DFT results

compound  symmetry  case  theory  remark  result  observed
SrNb$_{2}$C$_{2}$  P2/m, monoclinic  -2% biaxial strain parallel to (001)  r2SCAN  -  electronic DOS in a window of about ±0.2 eV centered on the Fermi energy 0.536 states/eV per atom; strain energy per atom 9.194 meV/atom; mean in-plane normal stress in the tension-positive convention -3.986 GPa  -
CdI2-type hafnium(IV) sulfide  -  -  GW (G0W0 from LDA)  -  calculated E$_{gap}$ 1.86 eV  band gap 1.96 eV (1T octahedral layered)
Al$_{2}$NP  R3m, rhombohedral  uniaxial strain ε = -3% along [1$\bar{1}$00]  AM05  -  strain energy per atom 5.231 meV/atom; longitudinal stress in uniaxial tension (+) or compression (−) -4.064 GPa  -
ZrO2  P42/nmc  -4.5% biaxial strain in the (100) plane, other dimensions held  PBE  without LO-TO splitting  highest optical phonon frequency at Γ 704 cm⁻¹  unstrained ZrO2 (tetragonal, P42/nmc): highest zone-centre phonon 648 cm⁻¹ (powder, Raman spectroscopy)
K4HI3  P4/mmm  on the lattice of K4HBr3  PBEsol  -  mean NN distance 3.032 Å; I-site bond length averaged over the 6 nearest neighbours 3.268 Å  -
BaPbTi$_{2}$O$_{6}$  Pm, monoclinic  -  PBEsol  -  conduction-band effective mass 0.82 m_e  -
Ga$_{2}$AlP$_{3}$  P3m1, trigonal  uniaxial strain ε = +2.4% along [1$\bar{1}$00]  PBE  -  atomic volume 21.5 Å^3/atom  -
In$_{2}$GaSb$_{3}$  I$\bar{4}$m2, tetragonal  +2% biaxial strain parallel to (001)  PBE  -  ε$_{⊥}$ (normal to the (001) plane) -2.021 %  -
Mn$_{2}$Fe$_{2}$Co$_{10}$NiPd  I4/mmm, tetragonal  +2% biaxial strain parallel to (001)  PBE  -  calculated E$_{gap}$ 0.00 eV  -
ordered GaP$_{0.25}$As$_{0.75}$  Pc, monoclinic  -  PBEsol  -  a 6.861 Å; cell parameter along the b axis 7.925 Å; c-axis lattice parameter 6.860 Å; volumetric mass density 5.047 g/cm^3; mean NN distance 2.401 Å; interaxial angle β in the conventional cell 109.4 degrees  -
Au$_{4}$CuAl$_{5}$  P$\bar{6}$m2, hexagonal  -  PBEsol  -  atomic volume 15.9 Å^3/atom  -
GeTe  P63/mmc  -  PET-OMat-S (machine-learned potential)  -  atomic volume 27.7 Å^3/atom  GeTe (Fm-3m): volume 26.81 Å³/atom (diffraction)
cubic strontium titanium trioxide  -  -  GW (G0W0 from LDA)  -  calculated lowest direct bandgap 3.774 eV  smallest direct gap 3.75 eV (cubic perovskite, Γ-Γ)
cubic copper diselenide  -  -  PBEsol  -  electronic DOS in a window of about ±0.4 eV centered on the Fermi energy 0.568 states/eV per atom  -
Sc$_{4}$GeO$_{8}$  C2/m, monoclinic  constrained to the Ga$_{4}$GeO$_{8}$ lattice  r2SCAN  -  mean NN distance 1.925 Å; average distance from the Sc site to its first coordination shell 2.076 Å  -
TiPt$_{2}$PdSi$_{4}$  Pm, monoclinic  -  r2SCAN  -  shortest center-to-vertex distance in the Si coordination polyhedron 2.412 Å; distance from silicon to the furthest atom in its first coordination sphere 2.739 Å  -
ScSn$_{3}$Si$_{4}$  Pm$\bar{3}$m, cubic  constrained to the ScSn$_{3}$As$_{4}$ lattice  PBE  -  bulk modulus B 50 GPa  -
C  -  sheet, -1% uniaxial strain in its plane, at right angles to a shortest lattice vector  revPBE  -  minimum optical phonon frequency ω$_{min}$ at the Γ point (imaginary modes negative) 860.7 cm⁻¹  -
GeSSe  P3m1  -  r²SCAN+rVV10  -  atomic volume 21.4 Å^3/atom  -
YPdGa$_{2}$  Cmmm, orthorhombic  -  PET-OMAD-S (machine-learned potential)  without LO-TO splitting  highest optical phonon frequency at Γ 261 cm⁻¹  -
SnPbSTe  R3m, rhombohedral  -  HSE06  -  calculated E$_{gap}$ 0.38 eV  -
Ti$_{2}$PtNiSi$_{4}$  Pm, monoclinic  +1.6% biaxial strain parallel to (001)  PBE  -  distance from silicon to the furthest atom in its first coordination sphere 2.943 Å; ε$_{⊥}$ (normal to the (001) plane) -1.525 %  -
Al3B5P8  P3m1  -  PBE+D3(BJ)  -  atomic volume 15.3 Å^3/atom  -
CoNiCu  I4mm, tetragonal  -  PET-OMat-S (machine-learned potential)  -  atomic volume 11.1 Å^3/atom  -
Ca$_{2}$ScSbO$_{6}$  I4/m, tetragonal  -  PBEsol  -  atomic volume 12.3 Å^3/atom  -
Cs$_{2}$TlInF$_{6}$  Fm$\bar{3}$m, cubic  -  LDA  -  calculated lowest direct bandgap 4.260 eV  -
ordered Ga$_{0.625}$Al$_{0.375}$Se$_{0.75}$S$_{0.25}$  P3m1, trigonal  +1% biaxial strain parallel to (0001)  LDA  -  conduction-band effective mass 0.15 m_e  -
TiSiO4  C2  -  PBEsol  -  a 5.598 Å; cell parameter along the b axis 9.696 Å; c-axis lattice parameter 9.092 Å; volumetric mass density 1.883 g/cm^3; mean NN distance 1.666 Å; interaxial angle β in the conventional cell 90.00 degrees  -
elemental iron  Im$\bar{3}$m, cubic  Fmmm input geometry  LDA  -  electronic DOS in a window of about ±0.2 eV centered on the Fermi energy 1.047 states/eV per atom; avg. Fermi velocity v$_{F}$ 4.198 10⁵ m/s; spin polarisation near the Fermi level 30.97 %; G$_{Hill}$ 115.7 GPa; Young's modulus E in the Hill approximation 300.3 GPa; elastic stiffness constant C$_{11}$ 351.8 GPa  shear modulus 84 GPa (α, bcc), Young's modulus 211.4 GPa (293 K, soft), C11 233 GPa (single crystal, 293 K)
CdIn$_{2}$GeO$_{6}$  P$\bar{6}$m2, hexagonal  -  r2SCAN  -  heat of formation -1.49 eV per atom  -
TiTa$_{2}$NbN$_{4}$  P2/m, monoclinic  P = 3 GPa  PBEsol  -  atomic volume 10.1 Å^3/atom  -
Mo$_{3}$HfS$_{8}$  P$\bar{6}$m2, hexagonal  -  r²SCAN+D3(BJ)  -  electronic DOS in a window of about ±0.4 eV centered on the Fermi energy 0.103 states/eV per atom  -